Formula  Space group  Case  experimental value  Method  Remark  Result
CsAuTe2Se(110)  No. 15  11.6 Å film  -  DFT-PBEsol  -  surface energy 0.20 J m-2
Ga2PAs  No. 123  -  -  MACE-MPA-0 (machine-learned potential)  -  volume 17.8 Å^3/atom
Ca5Pd2(001)  No. 15  11.3 Å film  -  DFT-r2SCAN  -  E_vac − EF 2.91 eV
Sr2Pd4SnSb3  No. 115  neutral V_{Pd} defect (site 1 of 3), 30-atom cell, from the pure elements  -  DFT-PBEsol  -  E_form 1.19 eV
ZrNbCN  No. 156  -  -  PBEsol+DMFT  -  maximum PM-phase persistent d-shell moment 0.086 Bohr magnetons; highest instantaneous on-site magnetic moment of the d electrons 1.620 Bohr magnetons
CsRbAuCl(11-20)  No. 160  12.0 Å film  -  DFT-PBEsol  -  ionization energy 4.66 eV
β-tellurium(VI) oxide  -  B_{Te} defect, 1 in 8  undoped TeO3 (VF3-type rhombohedral (phase I, beta-TeO3), R-3c): band gap = 3.25 eV (powder)  DD-r²SCANH  -  theoretical maximum bandgap in the neighbourhood of the Fermi energy 2.307 eV; theoretical ε(lowest unoccupied) − ε(highest occupied) 2.307 eV; M_tot per cell 1 Bohr magnetons; maximum local spin moment 0.434 Bohr magnetons
YScZnIn  No. 216  -  -  DFT-r2SCAN  -  ΔHf -0.48 eV/atom
PrRh2Si2(100)  No. 139  6.1 Å film  -  PBEsol+U+SOC  doubtful: it includes the strain energy of another functional's geometry  surface energy 1.97 J m-2
Sr4BiTe3  No. 221  I_{Te} defect, 1 in 12  -  DFT-r2SCAN  -  density of electronic states g(E) within roughly 0.4 eV on either side of the Fermi level 0.477 states/eV per atom
In2Ga2Se3Te  No. 6  atomically thin sheet, 3 layers  -  rVV10  doubtful  E_vac − E_CBM 5.20 eV
Hf2TiS2Se4  No. 12  atomically thin sheet, 2 layers  -  rVV10  -  cleavage energy 0.41 J m-2
Ru3Co5  No. 25  -  -  DFT-PBEsol  -  ΔHf 0.10 eV/atom
Co3Rh2PtNi2  No. 8  -  -  DFT-HSE06  -  theoretical energy band gap 0.00 eV
Ti2TaMo3(11-20)  No. 156  4.5 Å film  -  DFT-HSE06  doubtful: it includes the strain energy of another functional's geometry  surface energy 2.69 J m-2
In4S3Se3  No. 6  atomically thin sheet, 2 layers  -  r²SCAN+D3(BJ)  -  mean distance to the closest neighbouring atom 2.557 Å; thickness d from the bottommost to the topmost atom 25.40 Å; mean interlayer distance 13.63 Å
PdNiGe  No. 157  Sn_{Ge} defect (next to 6 Ni and 3 Pd), 1 in 9  -  DFT-PBEsol  -  density of electronic states g(E) within roughly 0.4 eV on either side of the Fermi level 0.331 states/eV per atom
WRu3Si2  P4/mmm  neutral Ru vacancy (13-fold site), 24-atom cell, from the pure elements  -  DFT-HSE06  doubtful: it includes the strain energy of another functional's geometry  E_form 3.27 eV
Ta5Ni  No. 65  -  -  DFT (LDA)  -  density of electronic states g(E) within roughly 0.4 eV on either side of the Fermi level 1.062 states/eV per atom
Mn4Co4SiGe3  No. 6  -  -  PET-OMat-S (machine-learned potential)  -  volume 12.7 Å^3/atom
ScTeI  No. 59  atomically thin sheet, 2 layers  -  HSE06+D3  -  theoretical lowest direct band-gap energy E_dir 1.544 eV; hole effective mass (harmonic mean over directions) 0.260 m0
Mg3La2YAg3  No. 38  -  -  BEEF-vdW  doubtful  E_mix (ref. MgLaAg and MgYAg, both P-62m) 6.991 meV/atom
TaNbSi  Fmmm  (110) surface, 4.4 Å film  -  DFT-r2SCAN  -  mean distance to the closest neighbouring atom 2.549 Å; film thickness (nucleus to nucleus) 2.602 Å; shortest interatomic distance 2.511 Å
MgHfCuZn  F-43m  -  -  HISS  -  theoretical energy band gap 0.00 eV
LaPtAuSi2  -  slab model of the (100) surface, about 11 Å thick (on the ordered crystal's own axes), with Zn for the outermost Au  -  HISS+SOC  -  E_vac − EF 4.22 eV
L21 Co2FeAl  -  Mn_{Co} defect, 1 in 16  -  r²SCAN+rVV10  -  substitution energy E_sub 0.62 eV
TiCoGe  No. 62  -  -  PET-OMat-S (machine-learned potential)  -  volume 13.9 Å^3/atom
Ba2Zn6Sn3  No. 157  neutral V_{Zn} defect (7-fold site), 33-atom cell, from the pure elements  -  DFT-PBEsol  -  E_form 0.89 eV
NaAg2Cl3(100)  No. 139  3.9 Å film  -  r²SCAN+D4  -  surface energy 0.41 J m-2
UPS  P4/nmm  neutral S vacancy, 24-atom cell  -  DFT-r2SCAN  -  density of electronic states g(E) within roughly 0.4 eV on either side of the Fermi level 0.881 states/eV per atom; spin polarization near the Fermi level 64.05 %; M_tot per cell 19.82 Bohr magnetons; maximum local spin moment 2.384 Bohr magnetons
SrH4N2(110)  No. 141  9.6 Å film  -  rSCAN  -  ionization energy 4.47 eV
AgSn2As3  No. 9  In_{Sn} defect (site 2 of 2), 1 in 12  -  DFT-r2SCAN  -  theoretical ε(lowest unoccupied) − ε(highest occupied) 0.000 eV